With r2SCAN+D3(BJ)+SOC, we obtain for C28H10F8Te4 (space group P2_1/c) a formation enthalpy of -0.2 eV atom⁻¹.
Calculations on MgTi3 (space group Pm-3m) with MACE-MPA-0 (machine-learned potential) yield a mean atomic volume of 18 Å³ per atom.
In the lab, unstrained W (Pm-3n) shows a volume of 16.42 Å³/atom (diffraction). With MS1, we obtain for W (space group Pm-3n) (-1% uniaxial strain along [110]) a mean atomic volume of 16 Å³ per atom.
With GGA-PBEsol, we obtain for Ti2FeSi2 (space group P4/mbm) ((100) biaxial strain, ε∥ = +1.5%, ε⊥ = 0) (remark: doubtful) an E_strained − E_unstrained of 6.461 meV atom⁻¹.
Calculations on MnCo4Te6 (space group R-3) (-1% biaxial strain in the (0001) plane) with PBEsol+DMFT (remark: not the ground state) yield a calculated energy gap of 0.0 eV.
Calculations on PdCo2Fe5 (space group R3m) with MACE-MPA-0 (machine-learned potential) yield an elastic stiffness coefficient c44 of 63.01 GPa, an isotropic Poisson ratio (VRH) of 0.323, a vL (polycrystal) of 5.679 km s⁻¹, a transverse acoustic velocity vT in polycrystalline form of 2.906 km s⁻¹ and a Debye temperature from elastic constants of 420.1 K.
Calculations on Cu2PtMn (space group P4/mmm) (at 5 gigapascals) with DFT-LDA yield an atomic orbital magnetic moment (most magnetic element) of 0.020 μ_B.
With MACE-MPA-0 (machine-learned potential), we obtain for ordered CdS0.5Se0.25Te0.25 (space group P3m1) (remark: without LO-TO splitting) a top zone-centre optical mode of 261 cm⁻¹.